Computed values

Compound	Symmetry	System	Method	Remark	Volume [Å³/atom]	expt.
HgTe	F-43m	at 6 GPa	DFT-r2SCAN	-	31.8	HgTe (F-43m) at ambient pressure: volume 33.50 Å³/atom (diffraction)
ordered InP0.5As0.5	#115	-	PBE+D3	-	27.6	-
Mg2La	#227	-	DFT-PBE	-	28.2	volume 28.27 Å³/atom (diffraction)
PtS	#131	at 7.5 GPa	DFT-PBE	-	18.0	PtS (P42/mmc) at ambient pressure: volume 18.36 Å³/atom (diffraction)
rock-salt SrTe	#225	-	DFT-PBEsol	-	36.2	-
TaZr2C2N	P3m1	-	DFT-PBEsol	-	11.9	-
TaSiC2	#115	-	PET-OMAD-S (machine-learned potential)	-	12.2	-
B2 CsBr	-	at 8 GPa	PET-OMAD-S (machine-learned potential)	-	29.3	-
Ti2CSn MAX phase	-	+2% strain applied along the [0001] axis	DFT-r2SCAN	-	15.1	-
TaMo2	#69	-	DFT (LDA)	-	15.7	-
Na2O	Fm-3m	at 7.5 GPa	PET-OMAD-S (machine-learned potential)	-	12.5	Na2O (Fm-3m) at ambient pressure: volume 14.25 Å³/atom (diffraction)
ordered InP0.5Sb0.5	#166	-	PET-OMat-S (machine-learned potential)	-	25.1	-
w-InN	-	-	GFN1-xTB (tight binding)	-	17.4	volume 15.39 Å³/atom (diffraction)
CaF2-type CoSi2	-	at 8 GPa	AM05	-	12.0	CoSi2 (Fm-3m) at ambient pressure: volume 12.87 Å³/atom (diffraction)
half-Heusler LiZnAs	-	-	PBEsol+D3	-	16.6	-
Pt5InP	P4/mmm	-	DFT (LDA)	-	15.2	-
Al3P2N	P3m1	-	DFT (LDA)	-	16.5	-
ordered Zn0.5Cd0.5Se	#8	-	DFT-PBE	-	26.6	-
L11 PtCu	-	+4.5% strain applied along the [0001] axis	DFT-PBE	-	14.3	-
Sr3MgO4	#221	-	DFT-PBE	-	16.2	-
B2 SrCd	-	-	DFT-PBEsol	-	31.4	volume 32.07 Å³/atom (diffraction)
SiO2	#9	at 9 GPa	non-SCC DFTB (tight binding)	-	11.0	SiO2 (Cc) at ambient pressure: volume 14.65 Å³/atom (diffraction)
CdCS3	R-3c	-	SevenNet-0+D3(BJ) (machine-learned potential)	-	19.8	-
ZrScN2	#123	m/n superlattice, m = 1, n = 1	DFT-PBEsol	-	11.4	-
In2GaN3	#71	-	WC	-	11.8	-
wurtzite BP	-	(11-20)-plane biaxial strain: -2.4%	WC	-	11.1	unstrained BP (F-43m): volume 11.68 Å³/atom (diffraction)
TaTiC2	#129	m/n superlattice, m = 2, n = 2	DFT-PBEsol	-	10.5	-
ordered Hf0.5Zr0.5C	#123	m/n superlattice, m = 1, n = 1	DFT-r2SCAN	-	12.8	-
LaHg	#166	-	PET-MAD-S 1.6 (machine-learned potential)	-	29.7	LaHg (Pm-3m): volume 28.85 Å³/atom (diffraction)
fcc Ir	Fm-3m	at 12 GPa	DFT-PBEsol	-	13.7	Ir (Fm-3m) at ambient pressure: volume 14.15 Å³/atom (diffraction)
half-Heusler LuPdSb	-	-	DFT-PBEsol	-	22.2	-
TiSiSe	#129	-	DFT-r2SCAN	doubtful: it relaxed to a cell whose proportions differ from the given one's by over 8%	17.0	-